When SrCaSi (space group Pnma, #62) is calculated with GGA-PBE, the calculated largest gap near EF is 0.450 eV and the calculated E_gap (HOMO-LUMO) is 0.450 eV.

When the point defect F(O) (next to 2 Hf and 1 Sn) in HfSnO4 (space group Cmmm, #65) (biaxial ε∥ = +3% on (001) ≡ {001}_tet, 6.25% F) is calculated with GGA-PBEsol, the calculated largest gap near EF is 2.009 eV and the calculated E_gap (HOMO-LUMO) is 0.000 eV.

When the point defect N(O) in CaSeO4 (calcium selenate) (space group I4_1/a, #88) (1 in every 16 substituted) is calculated with r²SCAN, the calculated largest gap near EF is 1.886 eV and the calculated E_gap (HOMO-LUMO) is 1.783 eV.

When Zn6SeTe5 (space group P3m1, #156) is calculated with revPBE, the calculated largest gap near EF is 0.867 eV and the calculated E_gap (HOMO-LUMO) is 0.867 eV.

We ran r²SCAN0 on Cr substituting for Bi (site 1 of 2) in Bi2Se3 (space group Pnma) (12.5% Cr) and found that its calculated largest gap near EF is 1.986 eV, its calculated E_gap (HOMO-LUMO) is 1.986 eV, its total magnetic moment per cell is 3 μ_B and its max. atomic spin moment ms is 3.426 μ_B. Experimentally, undoped Bi2Se3 (quintuple-layer structure, R-3m) has a band gap of 0.3 eV (ARPES).

When B substituting for C in 2H-SiC (space group P63mc) (1 in 18) is calculated with r²SCAN+rVV10, the calculated largest gap near EF is 2.265 eV and the calculated E_gap (HOMO-LUMO) is 0.000 eV. Measurements on undoped SiC (2H, P63mc) find a band gap of 3.3 eV.

We ran HSE on the point defect Se(N) (site 6 of 8) in GeSi2N4 (space group Pm, #6) (1 in every 16 substituted) and found that its calculated largest gap near EF is 1.724 eV, its calculated E_gap (HOMO-LUMO) is 1.602 eV, its total magnetic moment per cell is 1 μ_B and its max. atomic spin moment ms is 0.091 μ_B.

We ran HSE06@PBE on the point defect Vac(Te) (q = 0) (site 7 of 9) in a sheet of Bi5SbTe9 (30-atom simulation cell) and found that its calculated largest gap near EF is 1.057 eV and its calculated E_gap (HOMO-LUMO) is 1.057 eV.

When SnSi7C8 (space group F-43m, #216) is calculated with GFN1-xTB (tight binding), the calculated largest gap near EF is 1.914 eV and the calculated E_gap (HOMO-LUMO) is 1.914 eV.

When the point defect Vac(S) (q = 0) in tetragonal silicon(IV) sulfide (space group I-42d, #122) (24-atom simulation cell) is calculated with PBEsol0, the calculated largest gap near EF is 4.491 eV and the calculated E_gap (HOMO-LUMO) is 4.491 eV.

When the point defect Zn(Ga) in a sheet of GaAlO3 (1 in every 7 substituted) is calculated with AM05, the calculated largest gap near EF is 2.289 eV and the calculated E_gap (HOMO-LUMO) is 0.000 eV.

When Ta3VO10 (space group Pm, #6) is calculated with PBE0, the calculated largest gap near EF is 3.739 eV and the calculated E_gap (HOMO-LUMO) is 3.739 eV.